Calculated properties

zinc-blende HgTe, (001) in-plane biaxial strain of -3% by GGA-PBEsol → lowest optical-branch frequency at the BZ center (negative for an imaginary mode) 112.5 cm⁻¹
HKS [P21/m], (001) in-plane biaxial strain of -2.4% by GGA-PBEsol (remark: without LO-TO splitting) → highest-frequency Γ mode without LO–TO splitting 2548 cm⁻¹
Cd4PbSe3Te2 [Cm] by r²SCAN → average volume per atom 32.7 Å³/atom
ScPtCuIn [F-43m] by LDA → density of states N(E) averaged over approximately EF ± 0.2 eV 0.504 states/eV per atom, average vF 5.589 10⁵ m/s
Ag3Co4Ti [I4/mmm] by optB88-vdW+SOC → total magnetic moment per atom 0.57 Bohr magnetons per atom
AuInNi [F-43m], fixed AuAgIn cell by r²SCAN → total magnetic moment per atom 0.13 Bohr magnetons per atom
CsGeI6Sb [P312] by vdW-DF2 (remark: doubtful: it relaxed to a cell whose proportions differ from the given one's by over 8%) → calculated minimum direct band gap 2.064 eV
AlIrRhZn [F-43m] by r²SCAN → density of states N(E) averaged over approximately EF ± 0.2 eV 0.237 states/eV per atom, average vF 9.661 10⁵ m/s
CdMgS3Zn [P63mc] by GGA-PBEsol → direction-averaged hole mass mh (harmonic mean) 0.611 m_e, G_VRH 20.84 GPa, Hill Young's modulus EH 56.37 GPa, c11 91.86 GPa, c12 51.12 GPa
ZnMoO4 [P2/c], +3% uniaxial strain along [001] by r²SCAN → average volume per atom 11.0 Å³/atom; vs observed: unstrained ZnMoO4 (P-1): volume = 14.27 Å³/atom (diffraction)
ClK2LiO [P4/mmm] by PET-MAD-S 1.6 (machine-learned potential) → compression modulus 32 GPa
TaVPt2Al2 [P-4m2] by vdW-DF3-opt2 → compression modulus 170 GPa